DFT results

r2SCAN+U predicts that triclinic K₃Na₃Ni₄O₈ in P1, no. 1 (temperature: 300) has a four-phonon scattering fraction for heat-carrying modes at 300 K from the Boltzmann transport equation with r2SCAN+U of 15.7 % and a MFP above which phonons contribute half of κL at 300 K from the Boltzmann transport equation with r²SCAN+U of 3.6 nm.
r²SCAN gives orthorhombic Ag₂AuIrS₄ (210) in Pbam, no. 55 (remark: may be polar) an E_surf of 0.71 J m-2.
r2SCAN+U predicts that monoclinic Mn₄Ti₃Ge₂O₁₈ in C2/m, no. 12 has a calculated smallest direct gap of 2.17 eV and a calculated Eg^SOC of 2.09 eV.
r²SCAN gives MgTiSb2O8 in Cmmm an E_f of -2.27 eV atom⁻¹.
r²SCAN gives triclinic SrHf₁₅O₃₁ in P1, no. 1 an ε∞ of 4.43, a frequency of the softest optical mode at the Brillouin-zone center of 66 cm⁻¹, a highest Γ-point phonon frequency including LO–TO splitting of 805 cm⁻¹ and a mean wavenumber of the polar vibrational modes of 211 cm⁻¹.
r²SCAN gives orthorhombic Tl₂AgBrCl₂ in Pnma, no. 62 an energy above the convex hull of competing phases of 13 meV per atom.
PBEsol, harmonic gives CsCl-type NaF a minimum PBEsol ω_opt at Γ (< 0 if imaginary) of 169 cm⁻¹, an ω_max(Γ) (PBEsol, no NAC) of 169 cm⁻¹, a lowest cell-doubling zone-boundary phonon frequency from PBEsol (imaginary frequencies given as negative) of 28 cm⁻¹, a PBEsol frequency of the most unstable phonon mode (negative, or 0 if no mode is unstable) of 0 cm⁻¹, an ω_max (PBEsol phonons) of 380 cm⁻¹ and a mean vibrational frequency calculated with the PBEsol functional of 195 cm⁻¹. Measurements on NaF (Fm-3m) find a highest zone-centre phonon of 250.5 cm⁻¹.
r²SCAN gives VTc6Ge in P-6m2 a mass per unit volume of 10.50 g/cm^3, an energy above the convex hull of competing phases of 212 meV per atom, a cohesive energy per atom of 5.73 eV atom⁻¹ and a total DOS at the Fermi energy of 1.10 per eV per atom.